crystal, symmetry, case, functional, remark, result, measured
La2InO2, No. 139, -0.8% biaxial strain in the (001) plane, HSEsol, -, mean density of states in a window of roughly ±0.2 eV centred on E_F 0.544 states/eV per atom; total energy per atom referenced to zero strain 0.939 meV per atom; ⟨σ_∥⟩ (tension positive) -0.938 GPa, -
ordered Ta3Al0.5Ga0.5, No. 38, -, DFT (r2SCAN), -, V/N 17 Å^3/atom, -
Sr6AgIn, I4/mmm, -0.75% uniaxial strain along [110], MACE-MPA-0 (machine-learned potential), -, "total energy per atom referenced to zero strain 0.207 meV per atom; uniaxial stress (+ tensile, − compressive) -0.206 GPa", -
Cs2KRhCl6, No. 225, -, DFT (PBEsol), without LO-TO splitting, highest-frequency Γ mode without LO–TO splitting 328 1/cm, -
Cu7Sb, No. 225, -, hybrid DFT (HSE06), -, calculated band gap E_g 0.0 eV, -
Ba2CoPtN, No. 123, at 4 GPa, hybrid DFT (HSE06), -, mean density of states in a window of roughly ±0.4 eV centred on E_F 0.091 states/eV per atom; maximum local spin moment 1.706 Bohr magnetons, -
Hf3Fe, P4/mmm, -, LAK, -, mean density of states in a window of roughly ±0.2 eV centred on E_F 0.932 states/eV per atom; Fermi-surface average of v_F 3.168 10⁵ m/s; electron spin polarization in an energy window around E_F -2.77 %; maximum local spin moment 1.578 Bohr magnetons, -
chalcopyrite ZnSiP2, I-42d, -1.6% biaxial strain in the (110) plane, hybrid DFT (HSE06), -, lattice parameter along the a axis 5.386 Å; c lattice constant 10.30 Å; theoretical density 3.456 g cm⁻³; mean nearest-neighbour distance 2.262 Å; minimum distance from Zn to its nearest neighbors 2.351 Å; maximum distance from Zn to its first-shell neighbors 2.372 Å, "unstrained ZnSiP2 (I-42d): density 3.39 g/cm³ (X-ray); unstrained ZnSiP2 (chalcopyrite, I-42d): a = 5.399 Å (298 K)"
LiMgPtBi, No. 216, -, DFT (PBEsol), -, mean density of states in a window of roughly ±0.2 eV centred on E_F 0.216 states/eV per atom; Fermi-surface average of v_F 6.358 10⁵ m/s; VRH shear modulus G 23.45 GPa; Hill-averaged Young's modulus 64.25 GPa; elastic constant C11 97.08 GPa; elastic constant C12 74.96 GPa, -
Zr2NbWS8, Imm2, -, rVV10, -, V/N 21 Å^3/atom, -
Zr3NbMg2C2, P-6m2, -, HSE03, -, calculated band gap E_g 0.0 eV, -
CaHgGe, P63/mmc, -, MS1, -, reflectance (589 nm) 62.79 %; n(589 nm) 3.813; optical constant k at λ = 589 nm 4.222; n(193 nm) 1.092; optical constant k at λ = 193 nm 1.962, -
Cd2GeO4, No. 122, -, DFT (r2SCAN), -, V/N 14 Å^3/atom, Cd2GeO4 (Pnma): volume 13.54 Å³/atom (diffraction)
Zr2Pt2Se5Te3, P3m1, "+2.4% biaxial strain in the (0001) plane, other dimensions held", HSE06+D3(BJ), -, calculated band gap E_g 0.0 eV, -
Zr8SiC3, No. 166, at 12 GPa, PET-MAD-S 1.6 (machine-learned potential), -, V/N 17 Å^3/atom, -
Ca4TiN4, No. 2, "-3% uniaxial strain along [001], other dimensions held", DFT (PBEsol), -, average electron effective mass 0.52 m_e, -
Sr2ZrTaO6, No. 87, -, DFT (PBEsol), without LO-TO splitting, highest-frequency Γ mode without LO–TO splitting 777 1/cm, -
Co2In3MnS8, No. 166, -, DFT (r2SCAN), -, theoretical density 4.497 g cm⁻³; mean nearest-neighbour distance 2.389 Å; lattice parameter along the a axis 7.417 Å; c lattice constant 17.99 Å; average Co-site bond length (4 nearest neighbors) 2.320 Å, -
TaFe2Al, No. 123, on the lattice of VFe2Al, DFT (r2SCAN), -, mean density of states in a window of roughly ±0.2 eV centred on E_F 0.264 states/eV per atom; Fermi-surface average of v_F 3.037 10⁵ m/s, -
CrNi6Bi, No. 123, -, DFT (PBEsol), -, mean density of states in a window of roughly ±0.2 eV centred on E_F 1.040 states/eV per atom; electron spin polarization in an energy window around E_F 50.17 %; maximum local spin moment 1.891 Bohr magnetons, -
Hf3Nb4N7, No. 12, -, hybrid DFT (HSE06), -, mean density of states in a window of roughly ±0.4 eV centred on E_F 0.155 states/eV per atom, -
Ba2LaTaO6, No. 14, "+2.4% biaxial strain in the (010) plane, other dimensions held", DFT (PBEsol), -, ⟨σ_∥⟩ (tension positive) 6.485 GPa, -
Ag2In2GaSn3, No. 21, "+2% biaxial strain in the (100) plane, other dimensions held", HSEsol, doubtful: it relaxed to a cell whose proportions differ from the given one's by over 8%, calculated band gap E_g 0.0 eV, -
Ca3Sc3Sn2TaO14, No. 150, -, hybrid DFT (HSE06), -, theoretical density 4.607 g cm⁻³; mean nearest-neighbour distance 2.019 Å; lattice parameter along the a axis 8.394 Å; c lattice constant 5.301 Å; average Sn-site bond length (4 nearest neighbors) 1.946 Å, -